Computed values

With HSE06, we obtain for InAuI2 (space group C2/m) (-1% uniaxial strain along [100]) a calculated smallest direct gap of 1.981 eV, an energy relative to the unstrained cell of 0.029 meV/atom and a uniaxial stress, positive in tension of -0.024 GPa. When BN (hexagonal (h-BN), P63/mmc) is measured, the smallest direct gap is 6.45 eV (film, doped, 300 K, photocurrent excitation spectroscopy). With HSE06, we obtain for rhombohedral BN (uniaxial strain ∥ [112̄0]: -1%) a calculated smallest direct gap of 6.152 eV. As measured, unstrained LuVO4 (I41/amd) has a band gap of 3.8 eV (single crystal). Calculations on zircon-type LuVO₄ (uniaxial strain ∥ [001]: +2.4%) with DD-r2SCANH yield a calculated smallest direct gap of 5.365 eV. With HSE06, we obtain for CdGa4P4Te (space group R3m) a calculated smallest direct gap of 0.735 eV. Calculations on Hf3Si3N8 (space group R-3m) with LDA yield a calculated smallest direct gap of 1.718 eV. With DD-r2SCANH, we obtain for tetragonal HfZrN₂O (space group I4mm) (uniaxial strain ∥ [110]: +1%) a calculated smallest direct gap of 3.612 eV. With HSE06+D3(BJ), we obtain for 1T-HfS2 (space group P-3m1) (+1% biaxial strain in the (0001) plane) a calculated smallest direct gap of 2.608 eV, an energy relative to the unstrained cell of 2.208 meV/atom and a mean in-plane stress, positive in tension of 1.811 GPa. Calculations on monoclinic GeSi₂ (space group C2/m) with HLE17 yield a calculated smallest direct gap of 1.960 eV. Calculations on rhombohedral RbYS₂ (space group R3̄m) (2 GPa) with GLLB-SC yield a calculated smallest direct gap of 4.906 eV. With HSE06, we obtain for rhombohedral LuZnPO (space group R3̄m) (uniaxial strain ∥ [11̄00]: -2.4%) a calculated smallest direct gap of 1.649 eV. Calculations on tetragonal ordered Cd₀.₂Mg₀.₈S₀.₈Se₀.₂ (space group I4̄m2) (-4.5% (110) biaxial strain) with r2SCAN+D4 yield a calculated smallest direct gap of 3.174 eV. Calculations on monoclinic CdN₆ (space group C2) (uniaxial strain ∥ [100]: -2.4%) with PBEsol yield a calculated smallest direct gap of 2.511 eV. In the lab, unstrained YN (Fm-3m) shows a smallest direct gap of 1.45 eV (powder, optical absorption edge). Calculations on hexagonal YN (space group P6₃/mmc) (shear strain of +3% between the [11̄00] and [112̄0] directions) with HSE06 yield a calculated smallest direct gap of 1.980 eV. With RS-DDH, we obtain for KSnS3 (space group P-1) a calculated smallest direct gap of 3.119 eV. Calculations on Sn3GeO8 (space group P-4m2) with MS-B86bl yield a calculated smallest direct gap of 2.079 eV. Calculations on tetragonal LiReO₄ (space group I4̄) with HSE06 yield a calculated smallest direct gap of 5.924 eV. Calculations on MgZn3Se3Te (space group Amm2) with DD-r2SCANH yield a calculated smallest direct gap of 2.645 eV. In experiments on CaSnN2 (R-3m), the band gap is 2.3 eV (UV-vis diffuse reflectance). With DSH, we obtain for CaSnN2 (space group I-42d) a calculated smallest direct gap of 2.708 eV. With TPSSh, we obtain for hexagonal NaZnP (space group P6̄m2) a calculated smallest direct gap of 1.556 eV. With HSE06+D3(BJ), we obtain for monoclinic W₂SnS₃Se₃ (space group Cm) (-0.8% (001) biaxial strain) a calculated smallest direct gap of 1.093 eV, an energy relative to the unstrained cell of 1.908 meV/atom and a mean in-plane stress, positive in tension of -1.979 GPa. With HISS, we obtain for rhombohedral ordered In₀.₈Al₀.₂Sb (space group R3m) a calculated smallest direct gap of 1.008 eV and a hole mass (harmonic mean over directions) of 0.117 m_e. Calculations on TiRuCoGa (space group F-43m) (at 8 GPa) with HSE06 (remark: doubtful) yield a calculated smallest direct gap of 0.454 eV. With TM, we obtain for BaCaGe4O10 (space group P1) a calculated smallest direct gap of 2.681 eV. With r2SCAN0, we obtain for cubic Na₃YO₃ (space group Pm3̄m) a calculated smallest direct gap of 4.111 eV. As measured, unstrained GaN (wurtzite, P63mc) has a band gap of 3.42 eV (300 K). With HISS, we obtain for wurtzite GaN (shear strain of +6.75% between the [112̄0] and [11̄00] directions) a calculated smallest direct gap of 3.820 eV. With HSE06, we obtain for tetragonal BeCdGeTe₄ (space group I4̄) a calculated smallest direct gap of 1.536 eV. With HSE06+D3(BJ), we obtain for HfSnS3Se (space group Pm) (on the lattice of TiSnS3Se) a calculated smallest direct gap of 1.587 eV. With DD-r2SCANH, we obtain for rhombohedral RbTlI₂ (space group R3m) a calculated smallest direct gap of 4.739 eV. Calculations on NbRhGe (space group F-43m) (+1.5% uniaxial strain along [110], other dimensions held) with MS0 yield a calculated smallest direct gap of 1.202 eV. Calculations on Li2AlInSe4 (space group I-4) with r²SCAN yield a calculated smallest direct gap of 2.739 eV. Calculations on AgInTe2O8 (space group C2/m) with r2SCAN50 yield a calculated smallest direct gap of 5.560 eV. Calculations on AgCuZnSiSe4 (space group I-4) with HSE06 yield a calculated smallest direct gap of 1.447 eV.